First-principles data

| Crystal | Symmetry | System | experiment | Method | Remark | Result |
|---|---|---|---|---|---|---|
| Rb₂NiF₅ | P4/mmm | Cs on the Rb site, substitution level 1/8 | - | r2SCANh | - | computed largest spacing between adjacent energy levels near the Fermi level 1.932 eV; computed HOMO-LUMO gap 1.932 eV; total spin magnetic moment of the cell 4 μB; maximum atom-resolved spin moment 0.943 μB |
| tetragonal Ba₂CoSi₂O₇ | - | Ni on the Co site, substitution level 1/4 | - | hybrid DFT (HSE06) | doubtful: the run may have ended in a false, metastable or unconverged electronic or spin state | computed largest spacing between adjacent energy levels near the Fermi level 3.110 eV; computed HOMO-LUMO gap 3.110 eV; total spin magnetic moment of the cell 9 μB |
| BaThP₂O₈ | C2/c | - | - | hybrid DFT (HSE06) | - | computed largest spacing between adjacent energy levels near the Fermi level 7.539 eV; computed HOMO-LUMO gap 7.539 eV |
| wurtzite-stannite Cu₂HgSiS₄ | - | Sn on the Si site, substitution level 1/4 | - | DSH | - | computed largest spacing between adjacent energy levels near the Fermi level 2.014 eV; computed HOMO-LUMO gap 2.014 eV |
| Zr₃S₄Se₂ | P3̄m1 | - | - | rVV10 | - | computed largest spacing between adjacent energy levels near the Fermi level 0.542 eV; computed HOMO-LUMO gap 0.542 eV |
| orthorhombic perovskite calcium titanate | - | Zr on the Ti site, substitution level 1/8 | undoped CaTiO3 (Pnma): band gap = 3.5 eV (powder) | DD-r2SCANH | - | computed largest spacing between adjacent energy levels near the Fermi level 4.416 eV; computed HOMO-LUMO gap 4.416 eV |
| ordered In₀.₂₅Ga₀.₇₅Se | Imm2 | As on the Se site (site 3 of 4), substitution level 1/16 | - | r2SCAN+D3(BJ) | - | computed largest spacing between adjacent energy levels near the Fermi level 0.751 eV; computed HOMO-LUMO gap 0.000 eV |
| Sn₂F₃Cl | P2₁3 | neutral vacancy on the Cl sublattice, 24 atoms/cell | - | DFT-PBEsol | - | computed largest spacing between adjacent energy levels near the Fermi level 2.653 eV; computed HOMO-LUMO gap 0.000 eV |
| BaLaNiBiO₆ | Cm | neutral vacancy on the O sublattice (site 2 of 4), 30 atoms/cell | - | DFT (r2SCAN) | - | computed largest spacing between adjacent energy levels near the Fermi level 0.299 eV; computed HOMO-LUMO gap 0.299 eV |
| copper cadmium germanium selenide (Cu₂CdGeSe₄) | Pc | Al on the Cd site, substitution level 1/4 | undoped Cu2CdGeSe4 (tetragonal stannite, I-42m): band gap = 1.2 eV (single crystal, 300 K, optical absorption) | hybrid DFT (HSE06) | doubtful | computed largest spacing between adjacent energy levels near the Fermi level 0.855 eV |
| Ga₂Al₂NP₃ | R3m | - | - | hybrid DFT (HSE06) | - | computed largest spacing between adjacent energy levels near the Fermi level 0.786 eV; computed HOMO-LUMO gap 0.786 eV |
| Ag₂Al₂STe₃ | C2 | As on the S site, substitution level 1/4 | - | hybrid DFT (HSE06) | - | computed largest spacing between adjacent energy levels near the Fermi level 1.304 eV; total spin magnetic moment of the cell 1 μB; maximum atom-resolved spin moment 0.288 μB |
| chalcopyrite zinc germanium arsenide | I4̄2d | Si on the As site, substitution level 1/16 | undoped ZnGeAs2 (I-42d): band gap = 1.15 eV | hybrid DFT (HSE06) | - | computed largest spacing between adjacent energy levels near the Fermi level 0.912 eV; computed HOMO-LUMO gap 0.000 eV |
| MgPbSe₂ | C2/m | - | - | LAK | - | computed largest spacing between adjacent energy levels near the Fermi level 1.381 eV; computed HOMO-LUMO gap 1.381 eV |
| InGa₄AlP₆ | C2 | - | - | hybrid DFT (HSE06) | - | computed largest spacing between adjacent energy levels near the Fermi level 2.283 eV; computed HOMO-LUMO gap 2.283 eV |
| CsCdZn₃As₃ | Pmm2 | - | - | hybrid DFT (HSE06) | - | computed largest spacing between adjacent energy levels near the Fermi level 0.638 eV; computed HOMO-LUMO gap 0.638 eV |
| beta-bismuth tantalate | - | C on the O site (site 8 of 8), substitution level 1/16 | undoped BiTaO4 (P-1): band gap = 3.06 eV (powder, UV-vis diffuse reflectance) | hybrid DFT (HSE06) | - | computed largest spacing between adjacent energy levels near the Fermi level 1.969 eV; computed HOMO-LUMO gap 1.969 eV; total spin magnetic moment of the cell 2 μB; maximum atom-resolved spin moment 1.186 μB |
| OII-hafnia | - | Sr on the Hf site, substitution level 1/16 | undoped HfO2 (phase not stated): band gap = 5.9 eV | vdW-DF-cx | - | computed largest spacing between adjacent energy levels near the Fermi level 3.056 eV; computed HOMO-LUMO gap 0.186 eV |
| monoclinic wolframite scandium niobate | - | Te on the Nb site, substitution level 1/4 | ScNbO4 (P2/c): optical gap = 4.8 eV (from a fit with excitons, not a Tauc plot, at room temperature, by diffuse reflectance, on a powder) | DD-r2SCANH | doubtful: a hybrid seldom loses a moment, so this one has probably kept a false state from its start | computed largest spacing between adjacent energy levels near the Fermi level 3.534 eV; computed HOMO-LUMO gap 0.000 eV; total spin magnetic moment of the cell 0.000 μB; maximum atom-resolved spin moment 0.000 μB |
| BeZn₄Te₅ | R3m | - | - | hybrid DFT (HSE06) | - | computed largest spacing between adjacent energy levels near the Fermi level 2.526 eV; computed HOMO-LUMO gap 2.526 eV |
| Cd₈S₂Se₅Te | Cm | neutral vacancy on the Se sublattice (site 2 of 5), 32 atoms/cell | - | DFT (r2SCAN) | - | computed largest spacing between adjacent energy levels near the Fermi level 1.069 eV; computed HOMO-LUMO gap 1.069 eV |
| Mg2BeCd3Te6 | P3m1 | - | - | revTPSS | - | computed largest spacing between adjacent energy levels near the Fermi level 1.344 eV; computed HOMO-LUMO gap 1.344 eV |
| HfSnPtSe₆ | Cm | neutral vacancy on the Se sublattice (next to 1 Hf and 2 Sn), 27 atoms/cell | - | HSE06+D3(BJ) | - | computed largest spacing between adjacent energy levels near the Fermi level 1.038 eV; computed HOMO-LUMO gap 1.038 eV |
| CsAuNH₃ | C2/c | Ba on the Cs site, substitution level 1/8 | - | hybrid DFT (HSE06) | doubtful: the run may have ended in a false, metastable or unconverged electronic or spin state | computed largest spacing between adjacent energy levels near the Fermi level 0.494 eV; total spin magnetic moment of the cell 0.253 μB; maximum atom-resolved spin moment 0.002 μB |